First-principles data

Q: What does PBEsol give for Ti<sub>2</sub>CSn MAX phase?
A: The atomic volume is 14.5 Å^3/atom.

Q: What does r2SCAN give for rhombohedral NaN<sub>3</sub> (initial symmetry R3m)?
A: The atomic volume is 14.2 Å^3/atom.

Q: What does PBEsol give for BaPd<sub>2</sub>P<sub>2</sub> (I4/mmm, No. 139)?
A: The atomic volume is 18.3 Å^3/atom.

Q: What does PET-OMAD-S (machine-learned potential) give for BN (F-43m) (at 20 GPa)?
A: The atomic volume is 5.6 Å^3/atom.
As measured, BN (F-43m) at ambient pressure has a volume of 5.91 Å³/atom (diffraction).

Task: estimate the PET-OMAD-S (machine-learned potential) result for ScAg<sub>2</sub> (I4/mmm, No. 139).
Answer: atomic volume 18.0 Å^3/atom

Q: What does PET-OMAD-S (machine-learned potential) give for rutile GeO<sub>2</sub>?
A: The atomic volume is 9.4 Å^3/atom.
As measured, GeO2 (P42/mnm) has a volume of 9.20 Å³/atom (diffraction).

Task: estimate the PBEsol result for 2H-CuAlO<sub>2</sub> (P6<sub>3</sub>/mmc, No. 194).
Answer: atomic volume 9.9 Å^3/atom
Experiment gives CuAlO2 (P63/mmc) a volume of 9.99 Å³/atom (diffraction).

Q: What does PBEsol give for rock-salt LiCl (Fm-3m)?
A: The atomic volume is 16.2 Å^3/atom.
When LiCl (Fm-3m) is measured, the volume is 17.00 Å³/atom (diffraction).